DFT results

rhombohedral Cd4 K1 P3 (space group R-3m) was studied in DFT-PBEsol, where its lattice constant a equals 4.328 Å, its lattice constant c equals 35.11 Å, its density equals 5.087 g/cm³ and its mean distance to the nearest neighbour equals 2.673 Å. Experiment gives it a = 4.353, c = 35.381 Å (200 K, diffraction).
cubic copper(I) oxide (space group Pn-3m) was studied in DFT-r2SCAN, where its melting point equals 1225 K. Experiment gives it a melting point of 1515 K (cubic).
An ultrathin sheet of stannous oxide was studied in DFT-PBEsol (remark: doubtful: it relaxed to a cell whose proportions differ from the given one's by over 8%), where its electron effective mass equals 0.43 m_e.
monoclinic Pd5 Zn5 Zr2 (space group Cm) (-0.8% biaxial strain in the (001) plane) was studied in PET-OMat-S (machine-learned potential), where its volume equals 16.3 Å³/atom.
Within DFT-HSE06, an ultrathin sheet of S4 Sn1 Zr1 (on the lattice of ZrSnSe4) is found to have a computed smallest direct gap of 1.652 eV.
Within DFT-PBE, monoclinic Fe6 Si1 Zn1 (space group P2/m) is found to have a magnetic moment of 1.66 μB/atom.
Sc2GeSnO7 (space group Cm) was studied in DFT-PBE, where its lowest optical phonon at the zone centre (negative if imaginary) equals 29.59 cm⁻¹.
trigonal Pb2 Te5 Ti2 (space group P-3m1) was studied in DFT (LDA), where its density of states within about 0.2 eV of the Fermi level equals 0.675 states/eV per atom.
Within DFT-PBEsol, rhombohedral Cd1 Pb1 S1 Te1 (space group R3m) is found to have a computed band gap of 0.17 eV.
tetragonal Ruddlesden-Popper Sr₃Hf₂O₇ (at 10 GPa) was studied in DFT-PBE, where its volume equals 14.0 Å³/atom.
Within DFT-PBE, TaSi (space group P63/mmc) (at 4.5 GPa) is found to have a density of states within about 0.2 eV of the Fermi level of 0.813 states/eV per atom.
body-centered cubic tin was studied in PET-MAD-S 1.6 (machine-learned potential), where its energy relative to the β-tin structure equals 105.7 meV/atom.
Within PET-OMAD-S+D3(BJ) (machine-learned potential), BaCaTi2O6 (space group Fm-3m) is found to have a lowest optical phonon at the zone centre (negative if imaginary) of -133.7 cm⁻¹.
Within PET-OMat-S (machine-learned potential), trigonal Cd1 O2 Zn1 (space group P3m1) (+0.75% biaxial strain in the (0001) plane) (remark: without LO-TO splitting) is found to have a highest zone-center phonon of 503 cm-1.
Within DFT (LDA), FeCo2NiB4 (space group Pm) (+1% biaxial strain in the (010) plane) is found to have an energy relative to the unstrained cell of 2.274 meV/atom and a mean in-plane stress, positive in tension of 4.975 GPa.
orthorhombic Ba2SiO4 (space group Pnma) was studied in PBE0@PBE, where its computed band gap equals 7.40 eV.
Within WC, monoclinic As1 Ga2 P1 (space group Cm) (+1.5% uniaxial strain along [100]) is found to have a computed band gap of 0.85 eV. Experimentally, unstrained As1 Ga2 P1 (alloy, F-43m) has a band gap of 2.0 eV (300 K).
Rb2PbCdI6 (space group P4/mmm) was studied in PET-MAD-S 1.6 (machine-learned potential) (remark: without LO-TO splitting), where its highest zone-center phonon equals 134 cm-1.
trigonal Ag1 Cl2 Cu1 (space group P3m1) (+1.2% biaxial strain in the (0001) plane) was studied in DFT-PBE (remark: without LO-TO splitting), where its highest zone-center phonon equals 232 cm-1.
tetragonal Nb1 O2 S2 Y1 (space group P-4m2) was studied in DFT-HSE06, where its computed smallest direct gap equals 0.844 eV.
Within SevenNet-0 (machine-learned potential), Hf2TiO6 (space group Immm) is found to have a volume of 10.4 Å³/atom.
Within DFT (LDA), 1T-hafnium diselenide (space group P-3m1) (+2% biaxial strain in the (0001) plane) (remark: without LO-TO splitting) is found to have a highest zone-center phonon of 209 cm-1.
Within DFT-PBEsol, cubic elpasolite cesium lithium lanthanum bromide is found to have a volume of 34.7 Å³/atom.
tetragonal Hf8 N5 (space group P-4m2) (+3.6% uniaxial strain along [001]) was studied in DFT-PBEsol, where its density of states within about 0.4 eV of the Fermi level equals 0.425 states/eV per atom and its uniaxial stress, positive in tension equals 10.05 GPa.
Within PBE+U, trigonal K1 Mo2 Ni1 O8 (space group P-3m1) is found to have a lattice constant a of 5.780 Å and a lattice constant c of 7.224 Å.
Within RPBE, orthorhombic Fe1 Mn1 Ni2 (space group Pmmm) (-1% biaxial strain in the (100) plane) is found to have a magnetic moment of 1.87 μB/atom.
Within rev-vdW-DF2, monoclinic Re1 S4 W1 (space group P2₁/m) is found to have a volume of 18.3 Å³/atom.
Within MS2, a sheet of ZrSeTe (+2% biaxial strain in its plane) (remark: doubtful) is found to have an electron affinity of 4.85 eV.
Within SevenNet-0 (machine-learned potential), trigonal Co5 Fe2 Ni3 (space group P3m1) is found to have a lowest optical phonon at the zone centre (negative if imaginary) of 29.95 cm⁻¹.
Within DFT-PBE, antiperovskite Sr₃SnO (-1% uniaxial strain along [110]) is found to have an energy relative to the unstrained cell of 0.750 meV/atom and a uniaxial stress, positive in tension of -0.843 GPa.
tetragonal Hf1 O6 Sr2 Zr1 (space group I4/m) was studied in DFT (LDA) (remark: doubtful), where its hole mass (harmonic mean over directions) equals 2.224 m_e.
tetragonal Pt1 Si1 Zr1 (space group P4₂/mmc) was studied in DFT-PBEsol, where its density equals 9.124 g/cm³ and its mean distance to the nearest neighbour equals 2.654 Å.